DFT results

BaAl2Te4 (Cccm)
functional: HSE06+D3
mean atomic volume: 33.0 A^3/atom
observed: BaAl2Te4 (P4/nbm): volume 34.77 Å³/atom (diffraction)

Cu3TaSe3S (R3m)
functional: r2SCAN
high-frequency dielectric constant ε_∞ (r2SCAN): 6.40

Sm2Ru3Ge5 (P4/mnc)
functional: r2SCAN
mean atomic volume: 17.6 A^3/atom
observed: volume 17.42 Å³/atom (298 K, diffraction)

osmium(111) (Fm-3m)
functional: r2SCAN
specific surface energy: 2.88 J m⁻²

alumotantite (aluminum orthotantalate)
functional: r2SCAN+rVV10
bulk modulus: 266 GPa

TbCl2F (C2/c)
functional: r2SCAN
energy separation to the next conduction band at the CBM: 0.63 eV
smallest separation ΔE_min to the next band for near-edge hole states: 0.05 eV
lowest hole effective mass in any crystal direction: 0.80 m₀
hole effective mass in the heaviest direction: 12.06 m₀
absolute VBM offset between spin channels: 0.00 eV
splitting between the top two valence bands at the VBM: 0.22 eV

2H-niobium(IV) telluride
functional: rev-vdW-DF2
mean atomic volume: 26.8 A^3/atom
observed: NbTe2 (C2/m): volume 26.20 Å³/atom (diffraction)

Ni3Pt2(01-1) (P-1)
functional: PET-MAD, on structures that it relaxed and DFT didn't
remark: on (01−1), C next to Ni, O to Ni and Pt
MLIP energy of adjacent coadsorbed CO fragments (MLIP-relaxed structures): -0.17 eV

Ga2TeS2 (Cc)
functional: HSE06
calculated direct band gap: 1.42 eV
calculated E_g^SOC: 1.38 eV
mass density: 4.32 g/cm^3
signed distance to the hull of all other phases (positive above): 74 meV/atom

Zn3N4Se (Pmn21)
functional: r2SCAN
enthalpy of formation: 0.14 eV per atom

Cu8Ga7ZrO16 (P1)
functional: r2SCAN
calculated bandgap: 0.00 eV

YMn15Ni16 (Fm-3m)
functional: r2SCAN
total magnetic moment per atom: 2.27 μB per atom